Computed values

formula	symmetry	theory	formation energy [eV per atom]	expt.
copper oxysulfate	C2/m, #12	vdW-DF-cx	-1.0	formation enthalpy = -223.8 kcal/mol (single crystal, 298 K)
B2 ScAl	-	revPBE	-0.4	-
B11 TiAu	-	SCAN	-0.6	-
AlB2-type uranium diboride	-	B3LYP	-0.6	formation enthalpy = -164.43 kJ/mol (298 K)
cerium tritelluride	Cmcm, #63	SCAN	-1.1	-
NaTl-type LiIn	-	LAK	-0.3	-
hexagonal MnPtGa	P6_3/mmc, #194	GGA-PBEsol	-0.4	-
chalcopyrite ZnSnP2	I-42d	B3LYP	-0.3	formation enthalpy = -86.6 kJ/mol
sillenite bismuth silicon oxide	-	GGA-PBE	-1.3	-
Ti2InC MAX phase	-	optB88-vdW	-0.7	-
LiOH	P4/nmm	r2SCANh	-1.7	formation enthalpy = -487.2 kJ/mol (tetragonal, 298 K)
Cs2Sb	Pnma, #62	r2SCANh	-0.6	-
rock-salt silver bromide	Fm-3m, #225	PBE0	-0.5	formation enthalpy = -100.37 kJ/mol (298 K)
ErAu	Pm-3m	BEEF-vdW, with its ensemble's spread	-0.8	-
celestine (strontium sulfate)	Pnma, #62	BLYP	-2.2	formation enthalpy = -1453.1 kJ/mol (298 K)
alpha-WB	I41/amd	HSE06, corrected for spin-orbit coupling	-0.4	formation enthalpy = -66.1 kJ/mol, or -0.343 eV/atom (tetragonal, 298 K)
vacancy-ordered double perovskite Rb2TeBr6	Fm-3m	revPBE	-1.1	-
Heusler Ru2TiSn	Fm-3m	PBE+D3	-0.6	-
Fe2MnSi	Fm-3m	optB88-vdW	-0.3	-
magnetite (iron(II,III) oxide)	-	r2SCAN0	-2.0	formation enthalpy = -1117.1 kJ/mol, or -1.654 eV/atom (magnetite, 298 K)
X2-yttrium orthosilicate	-	r2SCANh	-3.7	formation enthalpy = -2868 kJ/mol (high-temperature drop solution calorimetry)
spinel CdCr2S4	Fd-3m	optB86b-vdW	-0.8	-
nickel niobate	Pbcn, #60	vdW-DF-cx	-2.3	-
FeB-type YPt	-	r2SCAN meta-GGA	-1.4	formation enthalpy = -208 kJ/mol (powder, direct synthesis calorimetry at 1473 K)